Calculated properties

- Fe2CoPd (space group R3m): GGA-PBE V/N 12.8 A^3/atom
- Au (space group Fm-3m): PW91 V/N 18.2 A^3/atom; vs experiment: volume 16.88 Å³/atom (293 K, diffraction)
- Sr2TiN2Br2 (space group #139), at 10 GPa: LDA V/N 16.6 A^3/atom
- cadmium mercury zinc sulfide CdHgZnS3 (space group #156): PBE+D3(BJ) V/N 23.7 A^3/atom
- magnesium zinc telluride MgZn2Te3 (space group #8), +1% uniaxial strain along [100]: PET-MAD-S 1.6 (machine-learned potential) V/N 30.3 A^3/atom
- rubidium platinum palladium carbide Rb4PtPdC4 (space group #164), +1.5% biaxial strain in the (0001) plane: GGA-PBEsol V/N 26.5 A^3/atom
- thallium lead iodide (space group #221): r²SCAN V/N 49.6 A^3/atom; vs experiment: TlPbI3 (Cmcm): volume 40.81 Å³/atom (diffraction)
- RbNiCl3 (space group P63/mmc), -1% biaxial strain in the (0001) plane: PET-OMat-S (machine-learned potential) V/N 25.3 A^3/atom; vs experiment: unstrained RbNiCl3 (P63/mmc): volume 24.74 Å³/atom (diffraction)
- Mg2SnGeO6 (space group #146), -1.6% uniaxial strain along [1-100]: GGA-PBEsol V/N 10.5 A^3/atom
- Ge2SnTiO6 (space group #225), at 3 GPa: r2SCAN+SOC V/N 12.0 A^3/atom
- Sc4O3Te3 (space group P2/m): SevenNet-0 (machine-learned potential) (remark: doubtful: it relaxed to a cell whose proportions differ from the given one's by over 8%) V/N 18.9 A^3/atom
- copper gallium thallium sulfide Cu2GaTlS4 (space group #82): MACE-MPA-0+D3(BJ) (machine-learned potential) V/N 20.1 A^3/atom